First-principles data

Q: What does hybrid DFT (HSE06) give for Sr$_5$Si$_2$N$_6$ in C2/c?
A: The electronic permittivity is 4.64, the refractive index is 2.16, the birefringence is 0.019, the reflectance below the gap is 0.134 and the electronic polarisability is 28.2 Å³ per formula unit.

Q: What does DFT (r2SCAN) give for LiBaZr$_2$F$_{11}$ in I4/m (at 300 K)?
A: The median free path (heat carriers) is 19 nm, the median speed (heat carriers) is 2.6 km/s and the median lifetime (heat carriers) is 5.9 ps.

Task: estimate the DFT (r2SCAN) result for Co2FeGa in Fm-3m.
Answer: zero point swelling 0.53 % of volume, volume at 300 K 11.53 Å³/atom, density at 300 K 8.77 g/cm³, static bulk modulus 197 GPa, bulk modulus at 0 K 192 GPa and bulk modulus at 300 K 187 GPa
In the lab, Co2FeGa (Fm-3m) shows a volume of 11.80 Å³/atom (diffraction).

Task: estimate the r2SCAN+U result for NaFeGe$_2$O$_6$ in C2/c (at 600 K).
Answer: lattice thermal conductivity 2.0 W/(m K), isotopically pure lattice thermal conductivity 2.0 W/(m K), lattice thermal conductivity in 100 nm grains 1.9 W/(m K), lattice thermal diffusivity 0.63 mm²/s, isochoric heat capacity 3.21 MJ/(m³ K) and heat capacity weighted anharmonic linewidth percent of frequency 6.8

Q: What does r2SCAN+rVV10 give for InSbSe in Cm?
A: The volume is 33.5 Å³/atom.

Q: What does r2SCAN+rVV10 give for Ga$_2$Te$_5$ in Cmc2$_1$ (at 600 K)?
A: The median speed (heat carriers along the best direction) is 1.2 km/s and the median lifetime (heat carriers along the best direction) is 7.3 ps.

Q: What does HSE06 with spin–orbit coupling give for electrons in Mg2Ge3O8 in C2/m?
A: The highest power factor over relaxation time (300 K) is 2.5 ×10¹⁰ W/(m K² s), the highest power factor over relaxation time (600 K) is 6.9 ×10¹⁰ W/(m K² s) and the highest power factor over relaxation time (900 K) is 12 ×10¹⁰ W/(m K² s).

Q: What does r2SCAN+rVV10 give for MgMnIn$_4$Se$_8$ in R3m (at 300 K)?
A: The median free path (heat carriers) is 100 nm, the median speed (heat carriers) is 2.2 km/s and the median lifetime (heat carriers) is 40 ps.

Task: estimate the r2SCAN with spin–orbit coupling result for holes in the valence band of La$_6$Al$_2$SiS$_{14}$ in P3.
Answer: Seebeck coefficient at 900 K (doping 1e+18 per cm³) 685 μV/K, Seebeck coefficient at 900 K (doping 1e+19 per cm³) 487 μV/K, Seebeck coefficient at 900 K (doping 1e+20 per cm³) 293 μV/K and Seebeck coefficient at 900 K (doping 1e+21 per cm³) 122 μV/K

Task: estimate the DFT (r2SCAN) result for AlVO$_4$ in P-1 (remark: without LO-TO splitting).
Answer: highest zone-center phonon 1057 cm-1

Task: estimate the r2SCAN with spin–orbit coupling result for electrons in Na2ZnSi2O6 in Fdd2.
Answer: Seebeck coefficient at 600 K (doping 1e+18 per cm³) -488 μV/K, Seebeck coefficient at 600 K (doping 1e+19 per cm³) -293 μV/K and Seebeck coefficient at 600 K (doping 1e+20 per cm³) -120 μV/K

Task: estimate the r2SCAN and r2SCAN+rVV10 result for C$_{14}$H$_{20}$Cl$_2$N$_2$Na$_2$O$_7$S$_2$ in C2.
Answer: refractive indices for light polarised (along b) 1.604, refractive indices for light polarised (at θ = 39° from z and φ = 180° from x) 1.641 and refractive indices for light polarised (at θ = 51° from z and φ = 0° from x) 1.705

Q: What does r2SCAN and r2SCAN+rVV10 give for Ca$_2$MgAs$_2$ in Cmc2$_1$ (remark: signs depend on the cell's orientation)?
A: The ions' part of the Pockels coefficient (r23) is 1.02 pm/V, the ions' part of the Pockels coefficient (r42) is 0.39 pm/V, the ions' part of the Pockels coefficient (r13) is 0.84 pm/V, the ions' part of the Pockels coefficient (r51) is -0.12 pm/V and the ions' part of the Pockels coefficient (r33) is -0.03 pm/V.

Task: estimate the HSE06 with spin–orbit coupling result for holes in the valence band of tetragonal LaYZn2As2O2 in P4mm.
Answer: Seebeck coefficient at 300 K (doping 1e+18 per cm³) 456 μV/K, Seebeck coefficient at 300 K (doping 1e+19 per cm³) 274 μV/K, Seebeck coefficient at 300 K (doping 1e+20 per cm³) 148 μV/K and Seebeck coefficient at 300 K (doping 1e+21 per cm³) 49 μV/K

Q: What does r2SCAN with spin–orbit coupling give for negative charge carriers (e⁻) in Ag$_2$AuAlF$_6$ in C2/m?
A: The Seebeck coefficient at 300 K (doping 1e+18 per cm³) is -536 μV/K, the Seebeck coefficient at 300 K (doping 1e+19 per cm³) is -340 μV/K, the Seebeck coefficient at 300 K (doping 1e+20 per cm³) is -158 μV/K and the Seebeck coefficient at 300 K (doping 1e+21 per cm³) is -46 μV/K.

Task: estimate the DFT (r2SCAN) result for Ir6Sn5B2 in P-62m.
Answer: zero point swelling 0.34 % of volume, volume at 300 K 16.66 Å³/atom, density at 300 K 13.56 g/cm³, static bulk modulus 190 GPa, bulk modulus at 0 K 187 GPa and bulk modulus at 300 K 182 GPa
When it is measured, the volume is 16.18 Å³/atom (diffraction).